DFT results

r2SCAN+rVV10 predicts that Ruddlesden-Popper ZrBa2O4 in I4/mmm, no. 139 (remark: without LO-TO splitting) has a maximum zone-center phonon frequency (no LO-TO splitting) of 538 cm-1.

r2SCAN+rVV10 gives hexagonal BeKAs in P6_3/mmc, no. 194 (remark: without LO-TO splitting) a maximum zone-center phonon frequency (no LO-TO splitting) of 545 cm-1.

r²SCAN gives hexagonal CaBa2Cl6 in P-62m, no. 189 (remark: without LO-TO splitting) a maximum zone-center phonon frequency (no LO-TO splitting) of 237 cm-1.

r2SCAN+rVV10 gives orthorhombic NiTa2K2As4 in C222, no. 21 (remark: without LO-TO splitting) a maximum zone-center phonon frequency (no LO-TO splitting) of 273 cm-1.

r2SCAN+rVV10 gives orthorhombic lutetium sesquitelluride (Lu2Te3) in Fddd, no. 70 (remark: without LO-TO splitting) a maximum zone-center phonon frequency (no LO-TO splitting) of 161 cm-1.

r²SCAN predicts that orthorhombic YCa2AgS4 in Cmmm, no. 65 (remark: without LO-TO splitting) has a maximum zone-center phonon frequency (no LO-TO splitting) of 278 cm-1.

r²SCAN predicts that tetragonal Ti8Nd8O19Se9 in P4/mmm, no. 123 (remark: without LO-TO splitting) has a maximum zone-center phonon frequency (no LO-TO splitting) of 1017 cm-1.

r²SCAN predicts that LiAuF4 in C2/c (remark: without LO-TO splitting) has a maximum zone-center phonon frequency (no LO-TO splitting) of 589 cm-1.

r²SCAN gives Cs2Ca2W3O12 in P213 (remark: without LO-TO splitting) a maximum zone-center phonon frequency (no LO-TO splitting) of 983 cm-1.

r2SCAN+rVV10 predicts that monoclinic As2Te2S in P2_1/c, no. 14 (remark: without LO-TO splitting) has a maximum zone-center phonon frequency (no LO-TO splitting) of 362 cm-1.

r²SCAN predicts that CuP2 in P21/c (remark: without LO-TO splitting) has a maximum zone-center phonon frequency (no LO-TO splitting) of 491 cm-1. In the lab, CuP2 (monoclinic, P21/c) shows a highest zone-centre phonon of 496 cm⁻¹ (film, 300 K, Raman).

r2SCAN+rVV10 gives monoclinic TaNaOCl4 in C2, no. 5 (remark: without LO-TO splitting) a maximum zone-center phonon frequency (no LO-TO splitting) of 519 cm-1.

r²SCAN gives rhombohedral ZrMgLi3N3 in R3m, no. 160 (remark: without LO-TO splitting) a maximum zone-center phonon frequency (no LO-TO splitting) of 659 cm-1.

r2SCAN+rVV10 predicts that orthorhombic SiOS in Cmc2_1, no. 36 (remark: without LO-TO splitting) has a maximum zone-center phonon frequency (no LO-TO splitting) of 1112 cm-1.

r²SCAN gives tetragonal rubidium metatitanate (Rb2TiO3) in I4mm, no. 107 (remark: without LO-TO splitting) a maximum zone-center phonon frequency (no LO-TO splitting) of 806 cm-1.

r²SCAN predicts that orthorhombic lanthanum mononitride (LaN) in Cmcm, no. 63 (remark: without LO-TO splitting) has a maximum zone-center phonon frequency (no LO-TO splitting) of 419 cm-1.

GGA-PBEsol predicts that monoclinic sodium azide (remark: without LO-TO splitting) has a maximum zone-center phonon frequency (no LO-TO splitting) of 2175 cm-1.

r2SCAN+rVV10 predicts that tetragonal CdLa2S4 in I-42d, no. 122 (remark: without LO-TO splitting) has a maximum zone-center phonon frequency (no LO-TO splitting) of 312 cm-1.

r²SCAN gives rhombohedral K2HfB2O6 in R-3m, no. 166 (remark: without LO-TO splitting) a maximum zone-center phonon frequency (no LO-TO splitting) of 1226 cm-1.

r²SCAN predicts that orthorhombic ScMgBaF7 in Amm2, no. 38 (remark: without LO-TO splitting) has a maximum zone-center phonon frequency (no LO-TO splitting) of 552 cm-1.

r2SCAN+rVV10 predicts that rhombohedral AgNaAs2Te4 in R-3m, no. 166 (remark: without LO-TO splitting) has a maximum zone-center phonon frequency (no LO-TO splitting) of 192 cm-1.

r2SCAN+rVV10 gives monoclinic VNbCaO6 in Cm, no. 8 (remark: without LO-TO splitting) a maximum zone-center phonon frequency (no LO-TO splitting) of 908 cm-1.

GGA-PBEsol gives Rb4Sr2Sb2O in I4/mmm (remark: without LO-TO splitting) a maximum zone-center phonon frequency (no LO-TO splitting) of 346 cm-1.

r²SCAN gives cubic VCsN2 in Fd-3m, no. 227 (remark: without LO-TO splitting) a maximum zone-center phonon frequency (no LO-TO splitting) of 1036 cm-1.